With DFT (LDA), we obtain for AlB3N4 (Imm2) a theoretical smallest direct gap of 2.807 eV.

When unstrained HfO2 (phase not stated) is measured, the smallest direct gap is 5.9 eV. Calculations on o-HfO2 (Pca21, #29) (+1.6% uniaxial deformation along [010]) with HSE06@PBE yield a theoretical smallest direct gap of 6.614 eV.

Calculations on ZnSn3O4 (P4mm, #99) with rev-vdW-DF2 yield a theoretical smallest direct gap of 1.691 eV.

Calculations on InGa3Se4 (P3m1, #156) with PBE0 yield a theoretical smallest direct gap of 2.053 eV.

Calculations on Sn3GeO4 (Cm, #8) (external pressure of 8 GPa) with HSE06@PBE yield a theoretical smallest direct gap of 2.130 eV.

In experiments on CdZn3Se4 (alloy, F-43m), the band gap is 2.46 eV (film, 15 K, photoluminescence). With DFT-PBEsol, we obtain for CdZn3Se4 (P-43m) a theoretical smallest direct gap of 0.968 eV.

With DFT-PBEsol, we obtain for YScInN3 (Imm2, #44) (-0.8% (001) biaxial strain) a theoretical smallest direct gap of 1.377 eV.

Experimentally, YNbO4 (C2/c) has an optical gap of 4.4 eV (luminescence excitation spectrum). With DFT-r2SCAN, we obtain for YNbO4 (Cmmm, #65) a theoretical smallest direct gap of 2.886 eV.

Calculations on CsTlCl3 (Fm-3m, #225) with HSE06@PBE yield a theoretical smallest direct gap of 2.289 eV.

With revTPSS, we obtain for CdZnTe2 (R3m, #160) a theoretical smallest direct gap of 0.830 eV.

Measurements on unstrained Al2O3 (α (sapphire), R-3c) find a band gap of 8.8 eV. With PBE0@PBE, we obtain for Al2O3 (R3m, #160) (-3% (0001) biaxial strain, out-of-plane dimension fixed) a theoretical smallest direct gap of 7.113 eV.

With DFT-r2SCAN, we obtain for ScAlN2 (R3m, #160) a theoretical smallest direct gap of 3.560 eV.